Computed values

* ordered GeSe₀.₈Te₀.₂ (#12): r2SCAN volume per atom 23.1 Å3/atom
* Hf2SnTiS8, sheet: r2SCAN calculated energy band gap 0.85 eV
* NiCo₂Fe₃ (#65), -1.5% [100] uniaxial strain: EAM (force field) (remark: doubtful: it relaxed to a cell whose proportions differ from the given one's by over 8%) strain energy E_s 1.107 meV per atom, tension-positive uniaxial stress -2.025 GPa
* MnCa₃Si₂O₈ (#15): PBE+U lattice parameter a 9.643 angstrom, lattice constant b 5.351 angstrom, c 13.76 angstrom, cell angle beta (conventional cell) 92.70 deg
* ordered BaZr₀.₅Ti₀.₅O₃ (#99), under 6 GPa: PBE calculated energy band gap 2.49 eV [lab value: BaZr0.5Ti0.5O3 (alloy, Pm-3m) at ambient pressure: band gap = 3.3 eV (diffuse reflectance)]
* trigonal dilithium hexafluorozirconate, (0001) in-plane biaxial strain of +0.5%: PBEsol (remark: doubtful) effective mass of electrons 4.41 m_0
* ordered In₀.₅Ga₀.₅As₀.₂₅P₀.₇₅ (#44), under 0.5 GPa: SevenNet-l3i5 (machine-learned potential) volume per atom 20.8 Å3/atom
* Pb₂MnSr (#139): PET-OMat-S (machine-learned potential) (remark: not the ground state) E_f -0.05 eV/atom
* Ga₂InP₂As (#156), under 2 GPa: WC calculated energy band gap 0.26 eV
* SnF2Br2 (Cmmm), -2.4% biaxial strain in the (010) plane: r²SCAN+D3(BJ) lowest zone-center optical phonon frequency (negative if imaginary) 46.72 cm-1
* tin(IV) oxide (SnO₂) (#137): PBE (remark: doubtful) average distance from each atom to its closest neighbor 2.050 angstrom
* hafnium(IV) oxide (HfO₂) (#29), under 8 GPa: HSE06 calculated energy band gap 6.05 eV [lab value: HfO2 (amorphous) at ambient pressure: band gap = 5.7 eV (electron energy loss spectroscopy)]
* Na₆GeSe (#187): SCAN (remark: doubtful: it includes the strain energy of another functional's geometry) E_f -0.43 eV/atom
* Nb2Mo2SSe7 (P3m1), +0.8% uniaxial strain along [1-100]: GFN1-xTB (tight binding) density of electronic states g(E) within roughly 0.4 eV on either side of the Fermi level 0.520 states/eV per atom, strain energy E_s 0.424 meV per atom, tension-positive uniaxial stress 0.806 GPa
* Ta₂V₂SrO₉ (#36): PBE+U net magnetization 0.29 μB per atom
* Cu2CdZnO4 (P4/mmm): AM05 (remark: without LO-TO splitting) highest optical phonon frequency at Γ 582 cm-1
* ordered W₀.₅Mo₀.₅Se₂ (#12), -3% [010] uniaxial strain: GFN1-xTB (tight binding) volume per atom 18.9 Å3/atom
* PtIrTa₅Nb (#25): RPBE density of electronic states g(E) within roughly 0.2 eV on either side of the Fermi level 0.728 states/eV per atom
* cubic NbSrO₃, -3% [001] uniaxial strain: PW91 density of electronic states g(E) within roughly 0.2 eV on either side of the Fermi level 0.232 states/eV per atom
* W₂MoS₉ (#65), under 3 GPa: PBEsol density of electronic states g(E) within roughly 0.4 eV on either side of the Fermi level 0.586 states/eV per atom
* monoclinic AlNbO4 (C2/m), -2.4% uniaxial strain along [100]: LAK calculated lowest direct band-gap energy E_dir 4.278 eV
* beta-indium(II) selenide: r²SCAN+rVV10 calculated energy band gap 0.85 eV [lab value: band gap = 1.34 eV (single crystal, 17 K, optical absorption edge)]
* V₇Ta₃Ge₆ (#189): optB86b-vdW density of electronic states g(E) within roughly 0.4 eV on either side of the Fermi level 0.722 states/eV per atom
* Ge₃Si₁₁ (#44), +1.5% [100] uniaxial strain: r2SCAN effective mass of electrons 0.29 m_0